First-principles data

cubic MoRuSi [F-43m] was studied in PBE (remark: doubtful: it includes the strain energy of another functional's geometry), where its formation energy equals -0.22 eV per atom.
Within rSCAN, trigonal MoSnTe4 [P3m1] (remark: doubtful: it includes the strain energy of another functional's geometry) is found to have a formation energy of -0.01 eV per atom.
Within PBE, hcp Zn is found to have a (ρλ)_ab of 8.826 10⁻¹⁶ Ω m² and a ρ_0λ along c of 6.366 10⁻¹⁶ Ω m².
Within HSE06@PBE, rock-salt INa (at 0.5 GPa) is found to have a calculated smallest direct gap of 4.658 eV. Experimentally, INa (Fm-3m) at ambient pressure has a band gap of 5.8 eV.
K2CdSiSe4 [I-4] was studied in PBE, where its static ε_r equals 13.1.
Within PW91, a sheet of SnS2 is found to have an ionisation energy of 6.79 eV.
Within PBEsol, Ti2N [P-3m1] is found to have a formation energy of -1.43 eV per atom. In experiments on Ti2N (P42/mnm), the formation enthalpy is -397.4 kJ/mol (handbook value quoted as experimental).
Within PBEsol, tetragonal AsCaFe2P [I4mm] (-3% uniaxial strain along [100]) is found to have an average DOS within approximately ±0.2 eV of the Fermi level of 0.516 states/eV per atom, an E_strain of 9.276 meV per atom and a uniaxial stress (tension positive) of -6.181 GPa.
Within PBE, 3R-AlCuO2 (remark: doubtful: the cell is unstable against strain in DFT) is found to have an elastic tensor component C11 of 325.0 GPa, an elastic tensor component C12 of 99.89 GPa, an elastic tensor component C13 of 75.43 GPa, an elastic tensor component C33 of 251.4 GPa and an elastic tensor component C44 of -68.61 GPa.
Within PBE+D3(BJ), rhombohedral Bi2STe2 [R-3m] (remark: without LO-TO splitting) is found to have a maximum zone-center phonon frequency (no LO-TO splitting) of 192 cm⁻¹.
Within HSEsol, monoclinic Se3TeZn4 [Cm] is found to have a calculated electronic band gap of 1.98 eV.
Within PBEsol, orthorhombic GaIn3P3Sb [Pmm2] is found to have a K_0 of 61 GPa.
tetragonal Fe2O6Sr3 [I4/mmm] was studied in PBE (remark: doubtful: it includes the strain energy of another functional's geometry), where its formation energy equals -2.11 eV per atom. Experimentally, it has a formation enthalpy of -684.6 kcal/mol (298 K).
Co4GeSi3 [R3] was studied in GFN1-xTB (tight binding), where its cell volume per atom equals 11.6 Å³/atom.
orthorhombic Hf2KO6Y [Amm2] (on the lattice of KLaHf2O6) was studied in revPBE, where its directionally averaged hole effective mass (harmonic mean) equals 1.700 m0.
zinc-blende SZn was studied in PET-OMAD-S (machine-learned potential), where its cell volume per atom equals 19.2 Å³/atom. Experiment gives it a volume of 20.51 Å³/atom (diffraction).
Within HSE06@PBE, NaCl-type CaSe is found to have a calculated electronic band gap of 3.21 eV. When it is measured, the band gap is 3.85 eV.
Within r²SCAN, β-WB [Cmcm] (at 20 GPa) is found to have a cell volume per atom of 9.9 Å³/atom. When WB (I41/amd) at ambient pressure is measured, the volume is 10.27 Å³/atom (diffraction).
orthorhombic CuNi [Cmmm] was studied in PBE, where its average v_F equals 3.496 10⁵ m/s.
Within PW91, trigonal MgN2Pb [P3m1] (at 12 GPa) is found to have a cell volume per atom of 14.6 Å³/atom.
Within PBE, PbSiGe2 [R3m] (+2.4% uniaxial strain along [0001]) is found to have a cell volume per atom of 27.6 Å³/atom.
hexagonal BBr3 [P63/m] was studied in LDA (remark: doubtful: the gap is so narrow that the bands may be crossed or inverted), where its calculated smallest direct gap equals 0.641 eV.
cubic Cu3Se4Ta [P-43m] was studied in PBEsol, where its wavenumber of the lowest-lying optical phonon at the Brillouin zone centre (negative if imaginary) equals 70.99 cm⁻¹.
Within r²SCAN, famatinite-type AsCu3Se4 (-1.5% uniaxial strain along [100]) is found to have a cell volume per atom of 21.3 Å³/atom.
Within PET-OMat-S (machine-learned potential), tetragonal GeSn [I-4m2] is found to have a wavenumber of the lowest-lying optical phonon at the Brillouin zone centre (negative if imaginary) of 60.54 cm⁻¹.
Within Stillinger-Weber (force field), trigonal HgS3Te3Zn5 [P3m1] is found to have a G_Hill of 32.29 GPa, a Young's modulus (Voigt–Reuss–Hill average) of 85.97 GPa, an elastic tensor component C11 of 148.5 GPa, an elastic tensor component C12 of 75.38 GPa, an elastic tensor component C13 of 53.49 GPa and an elastic tensor component C33 of 115.2 GPa.
Within PBE+D3, rhombohedral Al2SeTe [R3m] is found to have a wavenumber of the lowest-lying optical phonon at the Brillouin zone centre (negative if imaginary) of 56.22 cm⁻¹.
cubic AlMoRu2 [Fm-3m] was studied in PW91 (remark: without LO-TO splitting), where its maximum zone-center phonon frequency (no LO-TO splitting) equals 309 cm⁻¹.
Within r²SCAN, orthorhombic CdHgTe3Zn [Imm2] (+3% biaxial strain in the (001) plane, other dimensions held) is found to have a conduction-band effective mass of 0.04 m0.
Within PBEsol, tetragonal INdO [P4/nmm] is found to have a maximum local spin moment of 2.867 μ_B.
Within r²SCAN, zinc-blende GaAs [F-43m] (remark: without LO-TO splitting) is found to have a maximum zone-center phonon frequency (no LO-TO splitting) of 265 cm⁻¹. In the lab, it shows a highest zone-centre phonon of 269 cm⁻¹ (far-infrared ellipsometry).
hexagonal NW [P63mc] (-2.4% biaxial strain in the (10-10) plane) was studied in PBEsol, where its c equals 6.262 angstrom, its mass per unit volume equals 14.36 g/cm3, its average nearest-neighbor distance equals 1.959 angstrom, its shortest N–X distance (X in the first shell) equals 1.959 angstrom, its maximum distance from N to its first-shell neighbors equals 2.058 angstrom and its out-of-plane strain ε_⊥ for the (10-10) orientation equals 3.571 %. Measurements on unstrained NW (hexagonal, P-6m2) find a density of 15.94 g/cm³.